{"formula": "CdI2-type FeBr2", "case": "2D sheet, 5-layer", "xc": "r²SCAN", "net magnetization [μB/atom]": 1.33}
{"formula": "Cu3Au-type PtNi3", "xc": "DFT-LDA", "net magnetization [μB/atom]": 0.56, "experiment": "saturation moment per atom = 0.415 μB (Cu3Au type, 0 K, ordered state)"}
{"formula": "BaPbV2Se6", "sg": "P-6m2", "xc": "HSE", "net magnetization [μB/atom]": 0.20}
{"formula": "CsCrAs2Te7", "sg": "C2, no. 5", "xc": "SCAN", "net magnetization [μB/atom]": 0.27}
{"formula": "(0001)-oriented hcp Ni surface", "sg": "P63/mmc, no. 194", "case": "6.0 Å thick film", "xc": "GGA-PBE", "net magnetization [μB/atom]": 0.65}
{"formula": "Ti2CrN3", "sg": "Immm, no. 71", "xc": "optB86b-vdW", "net magnetization [μB/atom]": 0.31}
{"formula": "MnPSe3", "sg": "C2/m, no. 12", "case": "2D sheet, 2-layer", "xc": "DFT-LDA", "net magnetization [μB/atom]": 0.93}
{"formula": "(11-20)-oriented CoAg surface", "sg": "P-6m2, no. 187", "case": "8.0 Å thick film", "xc": "GGA-PBEsol", "net magnetization [μB/atom]": 0.88}
{"formula": "MnCo2ZnF8", "sg": "Pm, no. 6", "xc": "HSEsol", "net magnetization [μB/atom]": 0.92}
{"formula": "SrRuO3", "sg": "I4/mcm", "xc": "GGA-PBE", "net magnetization [μB/atom]": 0.38, "experiment": "SrRuO3 (orthorhombic perovskite, Pnma): saturation moment per atom = 0.32 μB (single crystal, magnetization)"}
{"formula": "CrTiHfN3", "sg": "Imm2", "xc": "r²SCAN", "net magnetization [μB/atom]": 0.37}
{"formula": "(10-10)-oriented CoCu surface", "sg": "P63/mmc, no. 194", "case": "4.3 Å thick film", "xc": "GGA-PBEsol", "net magnetization [μB/atom]": 0.86}
{"formula": "Mn2FeO6", "sg": "Cmce, no. 64", "xc": "PBE+D3(BJ)", "remark": "not the ground state", "net magnetization [μB/atom]": 0.89}
{"formula": "BaSrLaRuO6", "sg": "R3, no. 146", "xc": "r²SCAN", "net magnetization [μB/atom]": 0.30}
{"formula": "Fe2PtPd", "sg": "Pmmm, no. 47", "xc": "vdW-DF", "net magnetization [μB/atom]": 1.62}
{"formula": "(010)-oriented CrMnAs2 surface", "sg": "Pmc21, no. 26", "case": "18.2 Å thick film", "xc": "GGA-PBEsol", "net magnetization [μB/atom]": 0.87}